Within DFT (PBEsol), Cd substituting for Au in Au4Ag [C2/m] (1 in 24) is found to have an average DOS within approximately ±0.4 eV of the Fermi level of 0.275 states/eV per atom.
Within r2SCAN meta-GGA, neutral H at an interstitial site in InGa3Al2N6 [C222] (24-atom cell) is found to have a maximum host-atom displacement of 0.487 angstrom.
The (010) surface plane of AgSbTe2 [C2/m] (4.3 Å film) was studied in GAM, where its VBM depth below vacuum equals 4.43 eV.
The (100) surface plane of ZrPd7As2 [I4/mmm] (8.1 Å film) was studied in r2SCAN meta-GGA, where its ⟨dNN⟩ equals 2.548 angstrom, its slab thickness between the outermost nuclei equals 6.323 angstrom and its shortest interatomic contact equals 2.471 angstrom.
Within r2SCAN+D3(BJ), Hf2PtS2Se4 [Cm] is found to have a formation energy of -1.22 eV/atom.
Within SevenNet-l3i5 (machine-learned potential), BaAl2Ge2 [I4/mmm] (remark: doubtful: it relaxed to a cell whose proportions differ from the given one's by over 8%) is found to have a cell volume per atom of 24.2 Å^3/atom. As measured, BaAl2Ge2 (I4/mmm) has a volume of 23.56 Å³/atom (diffraction).
Within DFT (PBEsol), the (010) surface of CaNbBi2O8 [Cmmm] (10.7 Å film) is found to have an average DOS within approximately ±0.2 eV of the Fermi level of 0.171 states/eV per atom.
Within SevenNet-l3i5 (machine-learned potential), LaNiSiN [P4/nmm] is found to have an elastic tensor component C44 of 39.48 GPa, a Poisson's ratio (Hill) of 0.362, a vL (polycrystal) of 5.484 km/s, a shear sound speed (polycrystalline) of 2.548 km/s and a Debye temperature from elastic wave velocities of 342.4 K.
Within r2SCAN meta-GGA, the (111) surface of Hf2Ru6C [Fm-3m] (13.7 Å film) is found to have a ⟨dNN⟩ of 2.193 angstrom, a slab thickness between the outermost nuclei of 11.41 angstrom and a shortest interatomic contact of 2.001 angstrom.
Neutral N at an interstitial site in Ti2NbCo2Al3 [Pmm2] (32-atom cell, from the pure elements) was studied in r2SCAN meta-GGA (remark: doubtful), where its defect formation energy equals -2.21 eV.
HfSiGe5C7 [Cm] was studied in evGW@r2SCAN, where its computed band gap equals 2.06 eV.
The (11-20) surface of CoNiCu2 [P3m1] (3.7 Å film) was studied in r2SCAN meta-GGA, where its computed band gap equals 0.00 eV.
Within MACE-MPA-0 (machine-learned potential), a neutral Ni-on-Ge antisite in SrNi2Ge [P63/mmc] (32-atom cell, from the pure elements) is found to have a defect formation energy of 1.51 eV.
The (11-20) surface plane of Au2SnSb [R-3m] (4.1 Å film) was studied in r2SCAN+SOC, where its average DOS within approximately ±0.2 eV of the Fermi level equals 0.395 states/eV per atom.
Ta3Mo2Cr3N4 [P4mm] was studied in r2SCAN+rVV10, where its average DOS within approximately ±0.4 eV of the Fermi level equals 0.305 states/eV per atom, its spin polarization P close to the Fermi level equals 5.57 % and its highest spin magnetic moment among all atomic sites equals 2.324 μ_B.
Within DFT-LDA, a sheet of ZrTi2SnSe8 [C2/m] (1 layer) is found to have an E_vac − EF of 5.80 eV.